Computed values

- Y3Te2S2 [C2/m]: PET-MAD-S 1.6 (machine-learned potential) lowest optical phonon at the zone centre (negative if imaginary) 69.80 cm⁻¹
- PtAuAg10 [Cm]: LDA density of states within about 0.4 eV of the Fermi level 0.293 states/eV per atom
- Au2Cu3NiGa2 [Amm2], same cell size and shape as Au2Cu3NiSn2: HSE06 calculated band gap 0.00 eV
- Fe2Co3Ga [C2/m]: HSE06 magnetic moment 1.95 μB per atom
- Ag3SeO3F3 [R3]: PBEsol density of states within about 0.2 eV of the Fermi level 0.836 states/eV per atom
- Pb3O4 [Pbam], (001)-plane biaxial strain: +0.5%: HSE06 electron effective mass 0.47 electron masses
- ZnCN2 [P6_3/mmc]: HSE06 volume 10.8 Å³ per atom; vs expt.: ZnCN2 (I-42d): volume = 13.16 Å³/atom (293 K, diffraction)
- CaFeSi2 [Cmcm]: PBEsol magnetic moment 0.00 μB per atom
- InBi4Se7 [P-3m1]: r2SCAN+D3(BJ) lattice constant a 4.148 Å, lattice constant c 22.82 Å, density 7.342 g/cm³, mean distance to the nearest neighbour 2.876 Å, shortest distance from Bi to its first shell of neighbours 2.840 Å, longest distance from Bi to its first shell of neighbours 3.117 Å
- AgInSe2 [R-3m], -1% uniaxial deformation along [11-20]: r2SCAN mean Fermi velocity 3.513 10⁵ m/s, energy relative to the unstrained cell 0.576 meV/atom, uniaxial stress, positive in tension -0.811 GPa
- 15R-ZnS [R3m], (0001)-plane biaxial strain: +4.5%: r2SCAN strain normal to the (0001) plane -2.591 %
- LaMo2SiGeC [P4mm]: WC (remark: doubtful: it includes the strain energy of another functional's geometry) formation energy -0.51 eV per atom